Simulation summary

crystal, symmetry, case, functional, remark, result, lab value
BaAuSi3, "I4mm, #107", -, SevenNet-0 (machine-learned potential), -, volume 21 Å³/atom, -
molybdenum(VI) tetrachloride oxide (MoOCl4), "I4, #79", -, vdW-DF3-opt2, -, volume 23 Å³/atom, -
CsPbInCl6, P312, -1.6% uniaxial strain along [11-20], hybrid DFT (HSE06), without LO-TO splitting, highest zone-center phonon frequency 262 cm-1, -
ordered Cd0.2Hg0.8S0.8Se0.2, "R3m, #160", -, DFT-PBEsol, without LO-TO splitting, highest zone-center phonon frequency 283 cm-1, -
ordered In0.25Ga0.75P, "Pm, #6", under 6 GPa pressure, LDA+SOC, -, calculated band gap 1.1 eV, -
NbWIr2, "Pmmm, #47", -, PBEsol+DMFT, -, calculated band gap 0.0 eV, -
rock-salt magnesium selenide, -, "ε_[111] = -2%, uniaxial", hybrid DFT (HSE06), -, calculated band gap 2.5 eV, "unstrained MgSe (zinc blende, F-43m): band gap = 4.05 eV (300 K)"
MgCd2Zn5Te8, P3m1, -, DFT-PBEsol, doubtful, mean electronic relative permittivity 8.353; mean lattice thermal conductivity at 300 K 4.251 W/(m K); lattice thermal conductivity across the c axis at 300 K 4.838 W/(m K); lattice thermal conductivity along the c axis at 300 K 3.076 W/(m K); mean lattice thermal conductivity at 300 K with a single isotope of each element 4.356 W/(m K); long-wavelength refractive index (mean over directions) 2.890, -
Ti3MoCN3, "R3m, #160", -, PET-MAD-S 1.6 (machine-learned potential), -, lowest optical phonon at the zone centre (negative if imaginary) 108.3 cm⁻¹, -
GeBiSe3, R-3, -, PET-OMat-S+D3(BJ) (machine-learned potential), -, formation energy -0.3 eV/atom, -
RbAgTl2BrCl3, "Pm, #6", -, LAK, doubtful, hole mass (harmonic mean over directions) 1.954 m_e, -
Ag3Tl2BiO6, C2/m, -, hybrid DFT (HSE06), without LO-TO splitting, highest zone-center phonon frequency 552 cm-1, -
Rh3Si, P4/mmm, -, LDA (VWN), -, density of states within about 0.2 eV of the Fermi level 1.535 states/eV per atom; mean Fermi velocity 2.460 10⁵ m/s; largest spin moment on one atom 0.000 μB, -
NaCdIrH6, F-43m, at 5 GPa, PET-OMat-S (machine-learned potential), without LO-TO splitting, highest zone-center phonon frequency 2072 cm-1, -
In2GeBr2I2, "C2/m, #12", -, DD-RSH-CAM, -, calculated band gap 1.7 eV, -
BeCdSi2As4, I-4, -, DFT-PBEsol, -, volume 21 Å³/atom, -
ZnGa2STe2Se, "P1, #1", "(100) biaxial strain, ε = +1.6%", hybrid DFT (HSE06), -, calculated smallest direct gap 1.800 eV, -
ordered YSc0.5In0.5N2, "Cmmm, #65", "ε_[010] = -3%, uniaxial", DFT (r2SCAN), -, lattice constant a 6.771 Å; lattice constant b 9.243 Å; lattice constant c 3.398 Å; density 6.147 g/cm³; mean distance to the nearest neighbour 2.298 Å; shortest distance from In to its first shell of neighbours 2.364 Å, -
Ba4ZrSnO8, "Cmmm, #65", -, DFT (r2SCAN), doubtful: the cell and its end members may not have kept one structure, energy of mixing from Ba2ZrO4 and Ba2SnO4 in the I4/mmm structure -7.645 meV/atom, -
zinc-blende ZnS, -, "(110) biaxial strain, ε = -2%", MS-PBEl, -, volume 20 Å³/atom, unstrained ZnS (F-43m): volume = 19.78 Å³/atom (diffraction)
CoNi3Ag2, "P2/m, #10", -, MACE-MPA-0 (machine-learned potential), -, shear modulus (Hill average) 50.26 GPa; Young's modulus (Hill average) 133.9 GPa; Poisson's ratio (Hill average) 0.332; longitudinal speed of sound in a polycrystal 4.627 km/s; transverse speed of sound in a polycrystal 2.321 km/s; elastic Debye temperature 326.5 K, -
ZrSnBr8, "P2, #3", -, HSE06+D3, -, mean distance from the Sn site to its 6 nearest neighbours 2.642 Å, -
BePbSn2Te4, "P2/m, #10", -, DFT (r2SCAN), without LO-TO splitting, highest zone-center phonon frequency 257 cm-1, -
SnPtS2Se2, "C2/m, #12", -, r²SCAN+D3(BJ), without LO-TO splitting, highest zone-center phonon frequency 327 cm-1, -
Y4GaAs5, "Imm2, #44", -, PET-OMat-S (machine-learned potential), -, shear modulus (Hill average) 6.48 GPa; Young's modulus (Hill average) 18.53 GPa; Poisson's ratio (Hill average) 0.430; longitudinal speed of sound in a polycrystal 3.559 km/s; transverse speed of sound in a polycrystal 1.245 km/s; elastic Debye temperature 133.0 K, -
TiIrCoAl, "F-43m, #216", under 12 GPa pressure, PBEsol+DMFT, -, calculated band gap 0.0 eV, -
RbScTe2, "R-3m, #166", "ε_[1-100] = -0.5%, uniaxial", DFT (r2SCAN), -, mean transverse strain 0.129 %, -
VMoCu2Al2, "P4mm, #99", -, DFT-PBEsol, -, volume 13 Å³/atom, -
InGa2BAs4, Cm, -, vdW-DF2, doubtful: it includes the strain energy of another functional's geometry, formation energy 0.0 eV/atom, -
HfCl2Br2, "P2/c, #13", -, PET-OMat-S+D3(BJ) (machine-learned potential), -, formation energy -1.9 eV/atom, -
B2 CoFe, -, -, r²SCAN+SOC, -, net magnetic moment 2.4 μB/atom, "saturation moment per atom = 2.5 μB (ordered CsCl type, 298 K, atomically ordered, approximate value)"
Sc3S2, "R-3m, #166", -, hybrid DFT (HSE06), -, bulk modulus 91 GPa, -